Computed values

CaMgTl2 (Fm-3m) | r²SCAN | E_form: -0.3 eV/atom
RhO2F6 (P-1), pressure: 8 GPa | r2SCAN+D3(BJ) (remark: without LO-TO splitting) | top zone-centre optical mode: 1701 cm-1
MnCo7 (Fm-3m) | LDA (remark: doubtful) | volume per atom: 10 Å³/atom
Ag2Te2S (C2/m) | optB86b-vdW (remark: doubtful: it includes the strain energy of another functional's geometry) | E_form: 0.0 eV/atom
zirconium silicate (ZrSiO4) (F-43m) | mBJ | computed band-gap energy: 6.5 eV [expt.: ZrSiO4 (amorphous): band gap 6.0 eV]
Al3P2N (I-4m2) | LDA | G_Hill: 59.17 GPa | Young's modulus (Voigt–Reuss–Hill average): 150.7 GPa | C11: 210.1 GPa | C12: 53.22 GPa | C13: 84.99 GPa
CsAu2RhCl6 (R-3) | revTPSS | computed band-gap energy: 1.4 eV
Sc3CoAl3Sn2 (P-62m) | optB88-vdW | volume per atom: 19 Å³/atom
CsPbInCl6 (P312) | MACE-MPA-0+D3(BJ) (machine-learned potential) | E_form: -1.6 eV/atom
MoCoAl5 (P4/mmm) | optB86b-vdW | computed band-gap energy: 0.0 eV
CoPdSi2 (Pmc2_1), lattice parameters set to IrPdSi2 values | r²SCAN | room-temperature resistivity: 39 μΩ cm
Mg2AgInS4 (I-42m) | r²SCAN | volume per atom: 24 Å³/atom
Tl2SeSO5 (P1), lattice parameters set to Cs2SeSO5 values | evGW0@r2SCAN | computed direct gap Eg,dir: 5.956 eV
Y3Ir2Zn (P4/mmm) | PBEsol | volume per atom: 20 Å³/atom
Zr4V2C3 (P31m), on the lattice of Nb4V2C3 | mBEEF | electronic density of states near the Fermi level (within about 0.2 eV): 0.657 states/eV per atom
H2InBr5 (P1) | HSE06+D3(BJ) | E_form: -0.7 eV/atom
YScSi (P4/nmm) | HSE06 | E_form: -0.8 eV/atom
YPdAl5 (P4/mmm) | HSE06 (remark: doubtful: it includes the strain energy of another functional's geometry) | E_form: -0.6 eV/atom
L10 iron platinum | OFR2 | electronic density of states near the Fermi level (within about 0.2 eV): 0.613 states/eV per atom | average band velocity magnitude at EF: 5.414 10⁵ m/s | spin polarisation near the Fermi level: -39.23 % | maximum site-projected spin moment: 2.963 Bohr magnetons [expt.: ordered moment 2.8 μB (for Fe, by neutron diffraction, on a bulk sample)]
half-Heusler niobium iron antimonide, (001) biaxial strain, ε = -3% | PET-MAD-S 1.6 (machine-learned potential) | strain energy: 37.34 meV/atom | average in-plane normal stress (+ tensile, − compressive): -12.04 GPa
tin diselenide (SnSe2) (I-42d), -4.5% uniaxial deformation along [110], cell otherwise fixed | PET-OMat-S (machine-learned potential) (remark: without LO-TO splitting) | top zone-centre optical mode: 235 cm-1
C5N4 (R3c), pressure: 1 GPa | r2SCAN+D4 | computed direct gap Eg,dir: 6.050 eV
LaSc2Ga3 (P4/mmm), (001) biaxial strain, ε = -0.8% | HSE06 (remark: without LO-TO splitting) | top zone-centre optical mode: 226 cm-1
Zr2PtS3Se3 (P3m1) | r2SCAN+rVV10 | harmonic mean of the directional hole effective masses: 0.970 mₑ
Mn3ZnC (Pm-3m) | MS-B86bl | electronic density of states near the Fermi level (within about 0.2 eV): 0.454 states/eV per atom | spin polarisation near the Fermi level: -8.03 % | maximum site-projected spin moment: 3.248 Bohr magnetons [expt.: ordered moment 1.3 μB (powder, for Mn, 295 K, neutron diffraction)]
TaPd2 (Cmcm) | SOGGA | vt (polycrystal): 2.122 km s⁻¹ | elastic Debye temperature θD: 286.6 K
Co2B (I4/mcm), -0.8% biaxial strain in the (001) plane | HSE06 (remark: without LO-TO splitting) | top zone-centre optical mode: 542 cm-1
YFI2 (P6_3/mmc), (11-20) biaxial strain, ε = +1.5% | rVV10 | volume per atom: 29 Å³/atom
WP2 (Cmc21), -2% biaxial strain in the (100) plane | WC | electronic density of states near the Fermi level (within about 0.2 eV): 0.194 states/eV per atom
V6Pd2CuAu (Amm2), -3% [001] uniaxial strain | r2SCAN+SOC | volume per atom: 14 Å³/atom
AlIn4P4Sb (P1) | HISS | harmonic mean of the directional hole effective masses: 0.218 mₑ | G_Hill: 38.81 GPa | Young's modulus (Voigt–Reuss–Hill average): 98.88 GPa | ω_max(Γ) of the simulation cell: 422.0 cm-1 | excess enthalpy over a mechanical mixture of I-4 In5P4Sb and I-4 Al5P4Sb: 2.499 meV/atom | ν_VRH: 0.274
CaZn2P2 (P-3m1), (0001) biaxial strain, ε = -1.5% | PBEsol | strain energy: 5.236 meV/atom | average in-plane normal stress (+ tensile, − compressive): -2.945 GPa